Computed values

molybdenum ditelluride, nanosheet / DFT-LDA / ionization potential (IP) 5.15 eV
Mg6CdHgZn4O12 in P1 / DFT-LDA (remark: doubtful: it includes the strain energy of another functional's geometry) / E$_f$ -2.14 eV atom⁻¹
ordered WTe$_{1.5}$S$_{0.5}$ in Cm, nanosheet, 1-layer slab / r²SCAN+rVV10 / ionization potential (IP) 4.95 eV
MgZn$_2$O$_3$ in Cm, In substitutional on Zn (In$_{\mathrm{Zn}}$) (site 1 of 4), 25% In substitution / PBE+D3(BJ) / computed largest spacing between adjacent energy levels near the Fermi level 0.769 eV / computed E$_{gap}$ (HOMO-LUMO) 0.000 eV; vs measured: MgZn2O3 (alloy, P63mc): band gap 3.99 eV (film, optical transmission)
TiAg$_3$ in Imm2 / PET-MAD-S 1.6 (machine-learned potential) (remark: doubtful: the cell and its end members may not have kept one structure) / mixing enthalpy (reference states: Ti and Ag, both in space group P63/mmc) 140.1 meV/atom
(11-20)-oriented 9R-zinc sulphide surface in R3m, film thickness 3.8 Å / GGA-PBEsol / nearest-neighbor distance averaged over all atoms 2.238 Å / slab thickness d between the centres of the outermost atoms 2.245 Å / shortest interatomic contact 2.237 Å
TiGe$_2$O$_6$ in C2/c / GGA-PBEsol / lattice constant a 10.05 Å / b lattice parameter 8.901 Å / unit-cell edge length c 5.568 Å / density ρ 4.095 g/cm³ / nearest-neighbor distance averaged over all atoms 1.775 Å / β (conventional cell) 109.7 deg
ordered Si$_{1.5}$Ge$_{0.5}$C in P3m1, neutral Ge antisite on the C site (Ge$_{\mathrm{C}}$) (site 2 of 2), 24-atom supercell / GGA-PBEsol / DOS within ~0.4 eV of E$_F$ 0.207 states/eV per atom